Computed values

compound & space group & case & functional & result & measured \\
\hline
Sc$_{3}$AlO$_{6}$ & R3, No. 146 & - & MACE-MPA-0 (machine-learned potential) & G$_{Hill}$ 89.80 GPa; E$_{Hill}$ 230.6 GPa; C11 320.7 GPa; C12 142.5 GPa; C13 104.3 GPa; C33 270.1 GPa & - \\
Mo3ReS8 & Imm2 & - & PBE+D3(BJ) & maximum distance from Re to its first-shell neighbors 2.404 Å & - \\
Cs$_{3}$Mn$_{2}$F$_{7}$ & I4/mmm, No. 139 & - & PBE+U & maximum atom-resolved spin moment 4.670 Bohr magnetons & - \\
BaAg2Ga & R-3m & - & r2SCAN+D3(BJ) & density of electronic states g(E) within roughly 0.2 eV on either side of the Fermi level 0.508 states/eV per atom; average Fermi velocity 5.985 10⁵ m/s & - \\
HfZr$_{3}$Si$_{8}$ & Amm2, No. 38 & - & GGA-PBEsol & density 5.770 g/cm^3; average nearest-neighbor distance ⟨d$_{NN}$⟩ 2.565 Å; a-axis length 7.313 Å; b-axis length 3.673 Å; lattice parameter c 14.50 Å; mean bond length between the Zr site and its 10 nearest neighbours 2.786 Å & - \\
rock-salt SnSe & Fm-3m & -0.8% biaxial strain in the (001) plane & GGA-PBEsol & computed band-gap energy 0.00 eV & SnSe (Pnma): band gap 0.92 eV (single crystal, grown by chemical vapour transport) \\
PbSnAs$_{2}$ & R3m, No. 160 & - & GGA-PBE & density 5.500 g/cm^3; average nearest-neighbor distance ⟨d$_{NN}$⟩ 2.690 Å; a-axis length 4.222 Å; lattice parameter c 27.92 Å; average distance from the As site to the atoms in its nearest-neighbour shell 2.738 Å & - \\
VCo$_{2}$NiSi$_{2}$ & P2$_{1}$/m, No. 11 & uniaxially strained by -0.5% along [001] & LAK & density of electronic states g(E) within roughly 0.4 eV on either side of the Fermi level 0.751 states/eV per atom & - \\
CaBaSn$_{2}$O$_{6}$ & P4/mmm, No. 123 & - & MACE-MPA-0 (machine-learned potential) & average volume per atom 14.0 A^3/atom & - \\
PbCdSe$_{2}$ & R$\bar{3}$m, No. 166 & - & r²SCAN & average electron effective mass 0.20 m_0 & - \\
TaNbAs$_{2}$ & Pm, No. 6 & - & PET-OMAD-S (machine-learned potential) & average volume per atom 19.6 A^3/atom & - \\
B2S3 & R-3c & - & vdW-DF & average volume per atom 19.7 A^3/atom & B2S3 (P21/c): volume 20.04 Å³/atom (diffraction) \\